Calculated properties

We ran LDA on Ga₂Cu₂ScLa [P3̄m1] (at 3 gigapascals) and found that its V/N is 17.6 Å3/atom.
When MoWC₂ [P6̄] is calculated with HSE03, the V/N is 10.9 Å3/atom.
When Mn₂P [P4/nmm] is calculated with HSE06 (remark: not the ground state; doubtful), the V/N is 16.4 Å3/atom. Experiment gives Mn2P (P-62m) a volume of 12.26 Å³/atom (diffraction).
We ran r²SCAN on ScGe2SbS5 [Cm] and found that its V/N is 23.5 Å3/atom.
When Li4RaSb2 [R-3m] (-1% biaxial strain in the (0001) plane) is calculated with PET-MAD-S 1.6 (machine-learned potential), the V/N is 25.5 Å3/atom.
When CuSn [Cmcm] is calculated with PBEsol, the V/N is 17.8 Å3/atom. Measurements on CuSn (P63/mmc) find a volume of 19.33 Å³/atom (diffraction).
When Bi2In2S5O [P1] (-2.25% biaxial strain in the (010) plane) is calculated with r²SCAN, the V/N is 23.0 Å3/atom.
We ran TM on PtSi [P4/nmm] and found that its V/N is 14.2 Å3/atom. As measured, PtSi (Pnma) has a volume of 14.95 Å³/atom (diffraction).
We ran rVV10 on SnZr₂S₅Se [P3m1] (at 3 gigapascals) and found that its V/N is 22.1 Å3/atom.
We ran r²SCAN on Pb₂O₃ [P2₁/c] and found that its V/N is 15.6 Å3/atom. In the lab, it shows a volume of 15.28 Å³/atom (diffraction).
When Cd3PbSe4 [R3m] is calculated with HSE06, the V/N is 31.4 Å3/atom.
When YTeI [Pmmn] is calculated with r2SCAN+rVV10, the V/N is 38.1 Å3/atom.
When AgCuLa₄Mg₆ [Fmm2] is calculated with HSE06, the V/N is 27.0 Å3/atom.
When InLaC [P4/nmm] is calculated with MACE-MPA-0 (machine-learned potential) (remark: doubtful: it relaxed to a cell whose proportions differ from the given one's by over 8%), the V/N is 24.6 Å3/atom.
We ran HSE06 on Cu₂Ni₃La [P6/mmm] (-2.4% equibiaxial strain in (0001)) and found that its V/N is 14.2 Å3/atom.
We ran revTPSS on WMoPt2 [Pmmm] and found that its V/N is 15.0 Å3/atom.